CuGa₂O₄ (copper(II) gallate) (space group I4₁/amd, tetragonal) by r²SCAN => ab-plane hole mass 1.6 m₀, hole effective mass along the c axis 28 m₀
LiInMo₂O₈ (lithium indium molybdate) (space group P2₁/c, monoclinic) by r²SCAN => volume per atom 14.9 Å3/atom; vs measured: volume 14.73 Å³/atom (diffraction)
Ni₂Sn₃ (space group P6₃/mmc, hexagonal) by r²SCAN => principal EFG component V_zz at the Ni site -1.90 ×10²¹ V/m², η of the EFG at Ni 0.00, Ni NQCC (absolute value) 7.45 MHz, max. NQR freq. (Ni) 3.72 MHz
LiTl₃O₂ (space group C2/m, monoclinic) by r2SCAN+rVV10 => valence-band separation E_v1 − E_v2 0.28 eV
BaAgPdF₆ (space group P1, triclinic) by HSE => calculated VBM–CBM gap 2.73 eV
Ba₃BiP (space group P2₁/c, monoclinic) by r2SCAN+rVV10 => average partial charge on barium by Bader partitioning 1.24 e, average partial charge on bismuth by Bader partitioning -1.81 e, average partial charge on phosphorus by Bader partitioning -1.91 e
FeVF₆ (space group R3̄, rhombohedral) by r2SCAN+U => calculated VBM–CBM gap 1.19 eV
K₂SnSe₃ (space group P1̄, triclinic) by r2SCAN+rVV10 => hole eff. mass (15° from a) 0.79 m₀, hole effective mass m_h* at 3° from [001] 5.5 m₀, effective mass of holes at 3° to the ac-plane normal 9.8 m₀
Ba₄SnSb₄ (space group P4₂/nmc, tetragonal) by r2SCAN+rVV10 => valence-band separation E_v1 − E_v2 0.00 eV
Eu₂GeI₆ (space group P3̄1m, trigonal) by r2SCAN with spin–orbit coupling => spin magnetization μ₀M 0.44 T
C₅H₈S₂ (space group P2₁/c, monoclinic) by HSE => calculated VBM–CBM gap 4.84 eV
CaNi₇O₁₂ (space group Im3̄, cubic) by r2SCAN+U => average partial charge on calcium by Bader partitioning 1.62 e, average partial charge on nickel by Bader partitioning 1.49 e, average partial charge on oxygen by Bader partitioning -1.01 e